Computed values

compound & space group & case & theory & remark & result & experiment \\
\hline
MgAuPtAl & F-43m & with the lattice vectors of MgRhPtAl & DFT-PBEsol & - & electrical resistivity at 300 K 6.1 uOhm cm & - \\
zinc-blende GaN & F-43m & -1.6% biaxial strain in the (001) plane & HSE06+BSE & - & RI at 589 nm (incl. excitons) 2.511 & unstrained GaN (sphalerite, F-43m): refractive index 2.3 (298 K, average between LO phonon and gap (n infinity)) \\
Sc5GaN6 & P2/m & - & DFT-PBEsol & - & Voigt–Reuss–Hill shear modulus 144.0 GPa; E_VRH 352.3 GPa; ν_H 0.223; isotropic aggregate V_P 9.166 km/s; v_t (polycrystal) 5.471 km/s & - \\
InAl4N5 & R-3m & -1.6% biaxial strain parallel to (0001) & DFT (r2SCAN) & without LO-TO splitting & highest-frequency Γ mode without LO–TO splitting 843 cm-1 & - \\
RbLi2F3 & I4/mmm & - & DFT-PBEsol & - & minimum optical phonon frequency ω_min at the Γ point (imaginary modes negative) 99.46 cm-1; ⟨ε_∞⟩ 2.194; average lattice thermal conductivity at 300 K 3.107 W/(m K); basal-plane (⊥ c) lattice thermal conductivity at T = 300 K 3.661 W/(m K); lattice thermal conductivity in the c direction at 300 K 1.997 W/(m K); mean phonon thermal conductivity κ_ph at 300 K, excluding phonon-isotope scattering 3.115 W/(m K) & - \\
Rb3TaSe2Po2 & Fmm2 & - & hybrid DFT (HSE06) & - & calculated bandgap energy 2.14 eV & - \\
wurtzite ZnO & P63mc & - & PET-MAD-S 1.6 (machine-learned potential) & - & cell volume per atom 11.8 A^3/atom & volume 11.80 Å³/atom (diffraction) \\
PbCdSnS3 & P3m1 & - & vdW-DF3-opt1 & - & ΔH_f -0.60 eV atom⁻¹ & - \\
Ba2Cu & I4/mmm & with the lattice vectors of Ba2Ag & rev-vdW-DF2 & - & density of states within about 0.2 eV of the Fermi energy 1.015 states/eV per atom; mean Fermi speed 3.738 10⁵ m/s & - \\
InSbS3 & Cmc21 & - & r2SCAN+D3(BJ) & - & electron band mass 0.37 mₑ & - \\
Zn2SnPbSb4 & I-4 & at 6 GPa & DFT (r2SCAN) & - & cell volume per atom 29.1 A^3/atom & - \\
Sn2Pb3Se2Te3 & R3m & - & DFT (r2SCAN) & - & lattice constant a 4.474 Å; cell length c 54.76 Å; density 7.345 g/cc; average nearest-neighbour interatomic distance 3.127 Å; minimum distance from Se to its nearest neighbors 3.039 Å; longest center-to-vertex distance in the Se coordination polyhedron 3.118 Å & - \\